Simulation summary

hybrid DFT (HSE06) predicts that chlorine substituting for oxygen (Cl_O) (site 1 of 9) in La4 Lu1 O9 Sc1 (Cm) (substitution level 1/18) has a theoretical widest gap near the Fermi level of 3.587 eV, a theoretical gap between filled and empty levels of 1.433 eV and a net spin moment of the cell of 1 μB.
r²SCANh predicts that antimony substituting for phosphorus (Sb_P) in Ag1 O4 P1 Zn1 (I-4) (substitution level 1/5) has a theoretical widest gap near the Fermi level of 2.697 eV and a theoretical gap between filled and empty levels of 2.697 eV.
TASK gives arsenic substituting for oxygen (As_O) (site 2 of 3) in O4 S3 Y4 (Amm2) (substitution level 1/12) a theoretical widest gap near the Fermi level of 0.765 eV and a theoretical gap between filled and empty levels of 0.412 eV.
mBEEF gives iridium substituting for vanadium (Ir_V) in high-pressure delta-V2O5 (substitution level 1/8) a theoretical widest gap near the Fermi level of 0.398 eV and a theoretical gap between filled and empty levels of 0.398 eV. As measured, undoped V2O5 (layered bulk V2O5, Pmmn) has an optical gap of 2.35 eV (optical measurement from earlier literature).
hybrid DFT (HSE06) predicts that a neutral oxygen vacancy (V_O) (site 2 of 3) in K1 O3 Ta1 (Cmmm) (40-atom supercell) (remark: doubtful: the moment doesn't fit the electron count, so bands are partly filled on this k-mesh) has a theoretical widest gap near the Fermi level of 2.647 eV, a theoretical gap between filled and empty levels of 0.000 eV, a net spin moment of the cell of 1 μB and a largest spin moment on one atom of 0.120 μB. In experiments on undoped K1 O3 Ta1 (perovskite), the band gap is 3.5 eV (indirect).
hybrid DFT (HSE06) predicts that bismuth substituting for polonium (Bi_Po) in Cs2 I6 Po1 (Fm-3m) (substitution level 1/4) has a theoretical widest gap near the Fermi level of 1.799 eV, a net spin moment of the cell of 1 μB and a largest spin moment on one atom of 0.098 μB.
HISS predicts that K1 La1 O6 Ti2 (Imm2) has a theoretical widest gap near the Fermi level of 4.168 eV and a theoretical gap between filled and empty levels of 4.168 eV.
DFT (r2SCAN) predicts that germanium substituting for indium (Ge_In) in Al4 Ga1 In1 P6 (P3m1) (substitution level 1/4) has a theoretical widest gap near the Fermi level of 1.456 eV and a theoretical gap between filled and empty levels of 0.000 eV.
vdW-DF-C09 predicts that Bi substituting for Ba (site 1 of 2) in BaTiO3 (C2221) (1 in 6) has a theoretical widest gap near the Fermi level of 2.182 eV and a theoretical gap between filled and empty levels of 0.000 eV. Measurements on undoped BaTiO3 (P4mm) find a band gap of 3.1 eV (powder, diffuse reflectance).
optB86b-vdW predicts that neutral oxygen at an interstitial site (O_i) in S3 Te1 Zn4 (P-4m2) (32-atom supercell) has a theoretical widest gap near the Fermi level of 1.249 eV and a theoretical gap between filled and empty levels of 1.249 eV.
HSE06+D3(BJ) gives Se substituting for S in AlSCl (C2/m) (1 in 12) a theoretical widest gap near the Fermi level of 4.826 eV and a theoretical gap between filled and empty levels of 4.826 eV.
TASK predicts that lead substituting for germanium (Pb_Ge) in Ag2 Cd1 Ge1 S4 (Pmn21) (substitution level 1/4) has a theoretical widest gap near the Fermi level of 1.065 eV and a theoretical gap between filled and empty levels of 1.065 eV. Experimentally, undoped Ag2 Cd1 Ge1 S4 (Pna21) has a band gap of 2.32 eV (UV/vis/NIR diffuse reflectance).
HSE06+D3(BJ) gives silicon substituting for indium (Si_In) (site 3 of 8) in In4 S3 Se3 (Pm) (substitution level 1/16) a theoretical widest gap near the Fermi level of 1.166 eV and a theoretical gap between filled and empty levels of 0.000 eV.
hybrid DFT (HSE06) predicts that a neutral selenium-on-sulfur antisite (Se_S) (site 2 of 2) in Cd8 S3 Se3 Te2 (Pm) (32-atom supercell) has a theoretical widest gap near the Fermi level of 1.288 eV and a theoretical gap between filled and empty levels of 1.288 eV.
DFT (PBEsol) predicts that a neutral oxygen vacancy (V_O) (next to 3 Fe and 1 Zr) in Fe2 O5 Zr1 (Cmcm) (48-atom supercell) (remark: doubtful: the moment doesn't fit the electron count, so bands are partly filled on this k-mesh) has a theoretical widest gap near the Fermi level of 0.281 eV and a theoretical gap between filled and empty levels of 0.000 eV.
GW (G₀W₀@r²SCAN) gives Cr1 Na2 O4 (I-42m) a theoretical widest gap near the Fermi level of 6.611 eV and a theoretical gap between filled and empty levels of 6.611 eV.
LC-ωPBE gives B1 Ba8 O15 (Cm) (remark: doubtful) a theoretical widest gap near the Fermi level of 5.578 eV.
hybrid DFT (HSE06) predicts that an atomically thin sheet of LiCN4H2O has a theoretical widest gap near the Fermi level of 5.668 eV and a theoretical gap between filled and empty levels of 5.668 eV.
hybrid DFT (HSE06) predicts that a neutral mercury vacancy (V_Hg) (site 3 of 3) in Be1 Cd1 Hg6 Se8 (P-42m) (32-atom supercell) has a theoretical widest gap near the Fermi level of 0.590 eV and a theoretical gap between filled and empty levels of 0.000 eV.
r²SCAN+D4 predicts that a neutral mercury vacancy (V_Hg) in Br4 Hg1 Na2 (Cmmm) (28-atom supercell) has a theoretical widest gap near the Fermi level of 2.306 eV and a theoretical gap between filled and empty levels of 0.000 eV.
PBEsol+D3 predicts that Cd4 Se3 Te1 (Amm2) has a theoretical widest gap near the Fermi level of 0.278 eV and a theoretical gap between filled and empty levels of 0.278 eV.
HSE06+D3(BJ) gives selenium substituting for phosphorus (Se_P) (site 1 of 4) in orthorhombic SiP2 (Pnma) (substitution level 1/32) a theoretical widest gap near the Fermi level of 1.615 eV and a theoretical gap between filled and empty levels of 0.000 eV. As measured, undoped SiP2 (Pnma) has an optical gap of 2.06 eV (5.5 K, A-exciton photoluminescence).
hybrid DFT (HSE06) predicts that sulfur substituting for nitrogen (S_N) in Ga2 Ge1 Mg1 N4 (I-42m) (doped with 5% sulfur) has a theoretical widest gap near the Fermi level of 3.129 eV and a theoretical gap between filled and empty levels of 0.000 eV.
DFT (PBEsol) predicts that NaLaC2O6 (Pmc21) has a theoretical widest gap near the Fermi level of 4.168 eV and a theoretical gap between filled and empty levels of 4.168 eV.
HSE03 predicts that a neutral aluminum-on-arsenic antisite (Al_As) in Al1 As2 In3 P2 (C2) (32-atom supercell) (remark: doubtful) has a theoretical widest gap near the Fermi level of 0.525 eV and a net spin moment of the cell of 0.000 μB.
r²SCANh predicts that Ba1 Mg2 Sb2 (I4/mmm) has a theoretical widest gap near the Fermi level of 1.010 eV and a theoretical gap between filled and empty levels of 1.010 eV.
DFT (LDA) gives Ag1 Ca1 S3 Y1 (C2/m) a theoretical widest gap near the Fermi level of 0.571 eV and a theoretical gap between filled and empty levels of 0.571 eV.
r²SCAN0 gives a neutral phosphorus-on-antimony antisite (P_Sb) (site 1 of 2) in Al8 As5 P1 Sb2 (Pm) (48-atom supercell) a theoretical widest gap near the Fermi level of 2.552 eV and a theoretical gap between filled and empty levels of 2.552 eV.
DSH predicts that cinnabar (HgS) (P3221) has a theoretical widest gap near the Fermi level of 2.357 eV and a theoretical gap between filled and empty levels of 2.357 eV. When it is measured, the band gap is 2.0 eV.
DFT (r2SCAN) predicts that Ac1 Se4 Tl2 Y1 (P2/m) has a theoretical widest gap near the Fermi level of 1.771 eV and a theoretical gap between filled and empty levels of 1.771 eV.
hybrid DFT (HSE06) predicts that lutetium substituting for yttrium (Lu_Y) (site 2 of 2) in O4 Y2 Zn1 (C2/m) (substitution level 1/8) has a theoretical widest gap near the Fermi level of 4.623 eV and a theoretical gap between filled and empty levels of 4.623 eV.
hybrid DFT (HSE06) predicts that Cd2 Mg1 Te3 (Cc) has a theoretical widest gap near the Fermi level of 2.080 eV and a theoretical gap between filled and empty levels of 2.080 eV.